Calculated properties

HfZr$_2$Ag$_3$ (I4/mmm, No. 139) was studied in PBEsol, where its volume equals 19 Å³/atom.

Within r2SCAN, Mn$_3$NbZn$_8$ (P3m1, No. 156) (under 15 GPa) is found to have a change in volume of -11.14 %.

La$_3$Si$_2$ (P4/mbm, No. 127) was studied in PET-OMat-S (machine-learned potential), where its lowest optical phonon at the zone centre (negative if imaginary) equals 34.71 cm⁻¹.

Within LAK, TaMoAsBi (Imm2, No. 44) (remark: doubtful: it includes the strain energy of another functional's geometry) is found to have a formation energy of 0.3 eV/atom.

Within MACE-MPA-0 (machine-learned potential), CoMn (Pnma, No. 62) is found to have a formation energy of 0.0 eV/atom.

Within r2SCAN+D3(BJ), Bi$_3$SbSTe$_5$ (R3m, No. 160) is found to have a volume of 33 Å³/atom.

Within BEEF-vdW, AgGa6Sn (Amm2) (remark: doubtful: it includes the strain energy of another functional's geometry) is found to have a formation energy of 0.1 eV/atom.

Within HSE06, SrAsH (R3m) (+1.5% biaxial strain in the (0001) plane, other dimensions held) is found to have a mean distance to the nearest neighbour of 1.963 Å, a shortest distance from As to its first shell of neighbours of 1.545 Å and a longest distance from As to its first shell of neighbours of 1.545 Å.

Y$_2$CuAgO$_4$ (P$\bar{6}$m2, No. 187) was studied in r2SCAN, where its lattice constant a equals 3.516 Å, its lattice constant c equals 11.89 Å, its density equals 5.389 g/cm³ and its mean distance to the nearest neighbour equals 2.022 Å.

Within r2SCAN, Hf$_2$Nb$_2$WC$_5$ (R3m, No. 160) is found to have a lattice constant a of 3.194 Å, a lattice constant c of 39.04 Å, a density of 11.36 g/cm³, a mean distance to the nearest neighbour of 2.244 Å, a shortest distance from C to its first shell of neighbours of 2.204 Å and a longest distance from C to its first shell of neighbours of 2.301 Å.

Y$_4$Au$_3$Zn (P4/mmm, No. 123) (under biaxial strain of -2% in the (001) plane) was studied in HSE06, where its calculated band gap equals 0.0 eV.

Within r2SCAN, Hf$_3$In$_5$ (Pmmm, No. 47) is found to have a volume of 22 Å³/atom.

Within LDA, Ru2IrCo3Ni2 (Pmmm) (remark: doubtful: it includes the strain energy of another functional's geometry) is found to have a formation energy of 0.1 eV/atom.

Within BEEF-vdW, hexagonal close-packed Al (sheared by +3.6% between the [0001] and [11$\bar{2}$0] axes) is found to have a density of states within about 0.2 eV of the Fermi level of 0.421 states/eV per atom and a mean Fermi velocity of 14.41 10⁵ m/s.

Sc$_4$FeCo (P4/mmm, No. 123) was studied in PBEsol, where its volume equals 18 Å³/atom.

Within PBEsol, CrMn$_2$Ni (Fm$\bar{3}$m, No. 225) (remark: doubtful) is found to have a magnetic moment of 1.0 μB/atom.

Within r2SCAN, CaSiCl$_6$ (R$\bar{3}$, No. 148) is found to have a volume of 24 Å³/atom.

Within r2SCAN, Sr3N2 (C2/m) is found to have a lattice constant a of 15.94 Å, a lattice constant b of 4.064 Å, a lattice constant c of 10.08 Å, a density of 4.517 g/cm³, a mean distance to the nearest neighbour of 2.559 Å and a β of the conventional cell of 100.6 °.

Within rVV10, Ti$_2$MoPt (P4/mmm, No. 123) is found to have a calculated band gap of 0.0 eV.

Within MACE-MPA-0 (machine-learned potential), ordered Al$_{0.5}$Ga$_{0.5}$TaO$_4$ (Cm, No. 8) is found to have a lowest optical phonon at the zone centre (negative if imaginary) of 83.98 cm⁻¹.

RhAg$_3$Cu$_4$ (P2/m, No. 10) was studied in PBEsol, where its density of states within about 0.2 eV of the Fermi level equals 0.464 states/eV per atom.

Within TASK, MgV$_2$O$_5$ (Cmcm, No. 63) (under 12 GPa) is found to have a largest spin moment on one atom of 1.119 μB.

chalcopyrite AgGaTe$_2$ (under 1 GPa) was studied in r2SCAN, where its volume equals 30 Å³/atom. When AgGaTe2 (I-42d) at ambient pressure is measured, the volume is 29.51 Å³/atom (diffraction).

Within r2SCAN, Ba$_2$AgB$_2$Se$_6$ (C2/m, No. 12) is found to have a calculated band gap of 0.0 eV.

Within AM05, rock-salt CuH is found to have a bulk modulus of 158 GPa. In experiments on CuH (wurtzite, P63mc), the bulk modulus is 72 GPa (powder, equation of state from earlier experiment).

Within PBEsol, ordered Zr$_{1.5}$Ti$_{1.5}$Ga (P$\bar{6}$m2, No. 187) (remark: doubtful: the average over energy may be far from the value at the Fermi level itself, and can even change the other way) is found to have a density of states within about 0.2 eV of the Fermi level of 0.925 states/eV per atom.

Within PBEsol, Hf$_4$Pt$_3$Ag (Pm, No. 6) is found to have a volume of 19 Å³/atom.

Cd6TiO8 (Fm-3m) was studied in r2SCAN, where its calculated band gap equals 0.8 eV.

Ba8Cu3Au3Zn2 (Fmm2) (Fmm2 order with 25% unlike pairs) was studied in r2SCAN, where its formation energy equals -0.3 eV/atom.

Within BEEF-vdW, Fe$_2$S$_3$N (Pm, No. 6) is found to have a magnetic moment of 0.1 μB/atom.

ZrTa$_3$C$_3$Si (R3m, No. 160) was studied in HSE06, where its density of states within about 0.2 eV of the Fermi level equals 0.417 states/eV per atom.

FeCo$_3$Pd$_4$Ni$_6$ (Pm, No. 6) was studied in PBEsol, where its magnetic moment equals 1.0 μB/atom.